Calculated properties

With DFT (LDA), we obtain for a two-dimensional structure of rhombohedral Hf3S5Te (space group R3) (1-layer) a theoretical smallest direct gap of 1.260 eV. Calculations on orthorhombic AgGaSSe (space group I212121) with DFT-PBEsol yield a volume of 22.7 Å³ per atom. Calculations on the (11-20) face of delafossite silver aluminum oxide (space group R-3m) (7.3 Å thick layer) with HSE06@PBE yield a theoretical smallest direct gap of 2.667 eV. Calculations on hexagonal MoN2Ti (space group P-6m2) with DFT-PBE yield a lattice constant a of 2.895 Å, a lattice constant c of 5.413 Å, a density of 7.262 g/cm³, a mean distance to the nearest neighbour of 2.147 Å and a shortest distance between two atoms of 2.143 Å. Calculations on a two-dimensional structure of alpha-germanium monoselenide (layer count 3) with DFT (LDA) yield an ionization potential of 4.85 eV. Experiment gives GeSe (orthorhombic layered, Pnma) an ionisation energy of 5.48 eV (XPS). With DFT-PBEsol, we obtain for α-cristobalite GeO2 (space group P41212) (remark: doubtful: it includes the strain energy of another functional's geometry) a formation energy of -1.52 eV per atom. Measurements on GeO2 (phase not stated) find a formation enthalpy of -558 kJ/mol, or -1.93 eV/atom (298 K). With DFT-PBEsol, we obtain for orthorhombic Be3Cd2Mg3S8 (space group Cmm2) a volume of 19.5 Å³ per atom. With DFT-PBE, we obtain for the (010) surface of Ti2SO (space group Imm2) (12.2 Å film) a work function of 3.61 eV. Calculations on AlGaSb2 (space group P-4m2) with PET-OMAD-S (machine-learned potential) yield a shear modulus (Hill average) of 27.84 GPa, a Young's modulus (Hill average) of 69.94 GPa, an energy of mixing from GaSb and AlSb in the F-43m structure of 3.818 meV/atom, a Poisson's ratio (Hill average) of 0.256, a longitudinal speed of sound in a polycrystal of 4.164 km/s and a transverse speed of sound in a polycrystal of 2.384 km/s. Calculations on the (0 1 0) face of monoclinic AlAs6GaIn4 (space group Cm) (6.3 Å thick layer) with DFT-r2SCAN yield an electron affinity of 4.31 eV. Calculations on the (10-10) face of trigonal CHf2N2Ti (space group P-3m1) (8.3 Å thick layer) with DFT-PBE yield a density of states within about 0.2 eV of the Fermi level of 0.431 states/eV per atom. Calculations on neutral interstitial H (H_i) in 2H-molybdenum ditelluride (space group P63/mmc) (24-atom simulation cell, Te-rich chemical potentials) with DFT (LDA) (remark: doubtful: it includes the strain energy of another functional's geometry) yield a formation energy of 0.29 eV.